Simulation summary

- orthorhombic gadolinium scandium oxide: r2SCAN (remark: without LO-TO splitting) top zone-centre optical mode 664 cm-1 [measured: highest zone-centre phonon = 669 cm⁻¹ (single crystal, polarized Raman scattering at room temperature)]
- Sr2Ir3Cu (space group R-3m): PET-OMat-S (machine-learned potential) (remark: without LO-TO splitting) top zone-centre optical mode 184 cm-1
- Ga2SeTe2 (space group Cc), -0.5% biaxial strain in the (010) plane: r2SCAN (remark: without LO-TO splitting) top zone-centre optical mode 271 cm-1
- Zr2PtPd (space group Cmmm): PET-MAD-S 1.6 (machine-learned potential) (remark: without LO-TO splitting) top zone-centre optical mode 215 cm-1
- Li2MgZnAs2 (space group P-4m2): PBEsol (remark: without LO-TO splitting) top zone-centre optical mode 407 cm-1
- Mg2Cd3HgSe6 (space group P3m1): r2SCAN (remark: without LO-TO splitting) top zone-centre optical mode 312 cm-1
- Ge4SSeTe2 (space group R-3m): r2SCAN (remark: without LO-TO splitting) top zone-centre optical mode 208 cm-1
- MnAgZnIn (space group P4mm), -2.25% uniaxial strain along [110], other dimensions held: r2SCAN (remark: without LO-TO splitting) top zone-centre optical mode 203 cm-1
- LaNiAl4Ge2 (space group R-3m), +2% biaxial strain in the (0001) plane, other dimensions held: MACE-MPA-0 (machine-learned potential) (remark: without LO-TO splitting) top zone-centre optical mode 276 cm-1
- MgCd2HgS4 (space group Pm), +1.2% uniaxial strain along [001]: PBEsol (remark: without LO-TO splitting) top zone-centre optical mode 331 cm-1
- cubic perovskite BaNbO3: AM05 (remark: without LO-TO splitting) top zone-centre optical mode 524 cm-1
- Co3Ni (space group Pm-3m), at 1.5 GPa: PET-OMat-S (machine-learned potential) (remark: without LO-TO splitting) top zone-centre optical mode 257 cm-1